Computed values

KFe2As2(1 0 1) (I4/mmm), 3.6 Å thick layer by GGA-PBEsol → workfunction 4.25 eV
Ca6AuMg (C2/m), (100) surface, 17.7 Å film by GGA-PBEsol → workfunction 1.55 eV
Ge2SSe, Sb substitutional on S (Sb_S) (site 1 of 2) in a sheet, x_Sb = 25% by DFT-LDA (remark: doubtful) → workfunction 4.55 eV
HfTiN (Cmmm), (100) surface, 3.5 Å film by GGA-PBE → workfunction 3.21 eV
IrCo(0 0 1) (C2/m), 4.3 Å thick layer by RPBE → workfunction 4.71 eV
RuPtGeSi(1 0 0) (P2_1), 9.6 Å thick layer by revPBE → workfunction 4.31 eV
CsRbPt3S4(1 1 0) (Fmm2), 11.0 Å thick layer by GGA-PBEsol → workfunction 4.08 eV
Lu(0001) (P6_3/mmc), 16.4 Å thick layer by PBE+D3(BJ)+SOC → workfunction 3.35 eV; vs expt.: Lu (P63/mmc): work function 3.3 eV (experimental value quoted from Michaelson's 1977 compilation)
BaNbMnAs2 (I-4m2), (100) surface, 4.0 Å film by GGA-PBEsol → workfunction 4.03 eV
PtAl2, thin film exposing the (110) face, around 8 Å in thickness by WC → workfunction 4.52 eV
ZrTiN2(10-10) (R-3m), 5.4 Å thick layer by GGA-PBE → workfunction 3.80 eV
TiNiAl4(0 1 0) (Amm2), 5.9 Å thick layer by rSCAN → workfunction 4.34 eV